Computed values

Q: What does rev-vdW-DF2 give for AuN2Te (P-1)?
A: The theoretical energy band gap is 1.0 eV.

Task: estimate the HSE06 hybrid DFT result for a film, in (110) orientation, of Zr3Ti2Zn (about 9 Å thick, with Hf for the outermost Ti).
Answer: theoretical energy band gap 0.0 eV

Q: What does BEEF-vdW give for CaCu2P2 (P4/nmm, #129)?
A: The theoretical energy band gap is 0.0 eV.

Q: What does HSE06+D3(BJ) give for Ni5AlSe2 (I4/mmm, #139)?
A: The theoretical energy band gap is 0.0 eV.

Task: estimate the HSE06 hybrid DFT result for the (010) surface of La2ZnTiO6 (P21/c) (11.2 Å film).
Answer: theoretical energy band gap 4.7 eV
As measured, bulk La2ZnTiO6 (P21/c) has a band gap of 3.9 eV (powder, diffuse reflectance).

Task: estimate the DFT (PBEsol) result for WCl3Br (Immm, #71) (remark: doubtful: the gap is so narrow that the bands may be crossed or inverted).
Answer: theoretical energy band gap 0.1 eV

Q: What does r2SCAN meta-GGA give for TaRhCu3Ni (R3m, #160)?
A: The theoretical energy band gap is 0.0 eV.

Q: What does r2SCAN meta-GGA give for a (1 0 0)-oriented surface of KNa2P (Pmmn, #59) (4.9 Å film)?
A: The theoretical energy band gap is 0.4 eV.

Task: estimate the HSE12+SOC result for a 2D sheet of Pt2SSe2Te (P21, #4) (4 layers).
Answer: theoretical energy band gap 1.1 eV

Q: What does r²SCAN+D4 give for Ca2Mg3Ag (P63/mmc)?
A: The theoretical energy band gap is 0.0 eV.

Q: What does HSE06 hybrid DFT give for the (010) surface of Ga3Al2P4Sb (Imm2) (4.0 Å film)?
A: The theoretical energy band gap is 1.7 eV.

Q: What does DFT (PBEsol) give for a film, in (100) orientation, of FePd2Cu (about 8 Å thick ({110} on the underlying tetragonal axes), with Zn for the outermost Cu)?
A: The theoretical energy band gap is 0.0 eV.

Task: estimate the HSE06 hybrid DFT result for a (1 0 0)-oriented surface of Mg2ScSn3 (Cmmm, #65) (6.7 Å film).
Answer: theoretical energy band gap 0.0 eV

Task: estimate the vdW-DF3-opt1 result for the (110) surface of ScPt2In (Fm-3m) (6.9 Å film).
Answer: theoretical energy band gap 0.0 eV

Task: estimate the HSE06 hybrid DFT result for a film, in (110) orientation, of Ba2AuP (about 8 Å thick (on the ordered crystal's own axes), with As for the outermost P).
Answer: theoretical energy band gap 0.6 eV

Q: What does DFT (PBEsol) give for a (0 1 0)-oriented surface of Th2Al2C3 (Pnnm, #58) (5.8 Å film) (remark: doubtful: the gap is so narrow that the bands may be crossed or inverted)?
A: The theoretical energy band gap is 0.0 eV.

Q: What does HSE06 hybrid DFT give for the (100) surface of Ti3W4 (Fmm2) (7.9 Å film)?
A: The theoretical energy band gap is 0.0 eV.

Q: What does HSE06 hybrid DFT give for ZnTa2O6 (Imm2)?
A: The theoretical energy band gap is 4.5 eV.
In experiments on ZnTa2O6 (Pbcn), the band gap is 4.36 eV.

Task: estimate the HSE06 hybrid DFT result for a (1 1 0)-oriented surface of Rb2NaRuF6 (Fm-3m, #225) (12.0 Å film).
Answer: theoretical energy band gap 2.1 eV

Task: estimate the HSE06 hybrid DFT result for In6CP2 (P-1, #2).
Answer: theoretical energy band gap 0.0 eV

Q: What does HSE06 hybrid DFT give for the (010) surface of Ir2NiCu2Al5 (Amm2) (6.3 Å film)?
A: The theoretical energy band gap is 0.0 eV.

Task: estimate the r2SCAN meta-GGA result for the (11-20) surface of LaYNi4Sn2 (P-6m2) (6.5 Å film).
Answer: theoretical energy band gap 0.0 eV

Task: estimate the rev-vdW-DF2 result for a (1 0 0)-oriented surface of Rh2Sb (Pnma, #62) (11.4 Å film).
Answer: theoretical energy band gap 0.0 eV

Task: estimate the BEEF-vdW result for PtSn4 (P4/nbm, #125).
Answer: theoretical energy band gap 0.0 eV
Experimentally, PtSn4 (orthorhombic PtSn4 type, Ccce) has a band gap of 0 eV (metallic, no gap).

Task: estimate the WC result for a (11-20)-oriented surface of MgCN2 (P63/mmc, #194) (6.5 Å film).
Answer: theoretical energy band gap 3.3 eV

Q: What does HSE03 give for NiTa2F12 (P-1, #2)?
A: The theoretical energy band gap is 6.0 eV.

Task: estimate the BEEF-vdW result for a (1 1 1)-oriented surface of Ti6Sn2O (Fm-3m, #225) (9.5 Å film).
Answer: theoretical energy band gap 0.0 eV

Task: estimate the DFT (PBEsol) result for Sn2SiGe3 (I-4m2, #119).
Answer: theoretical energy band gap 0.0 eV

Task: estimate the HSE06 hybrid DFT result for Na3TeF (Pm-3m, #221).
Answer: theoretical energy band gap 3.1 eV

Q: What does HSE06 hybrid DFT give for Cd5SeTe4 (Imm2)?
A: The theoretical energy band gap is 1.4 eV.
In the lab, Cd5SeTe4 (alloy, F-43m) shows a band gap of 1.43 eV (photoluminescence).

Task: estimate the PBEsol0 result for Ge4RuP4 (P1).
Answer: theoretical energy band gap 2.6 eV

Task: estimate the BEEF-vdW result for a (1 1 0)-oriented surface of TiNb2Mo3 (P4/mmm, #123) (4.5 Å film).
Answer: theoretical energy band gap 0.0 eV